Simulation summary

[DFT-PBEsol] Co2C in Pnnm, no. 58: volume = 8.8 Å³/atom [measured: volume 9.38 Å³/atom (diffraction)]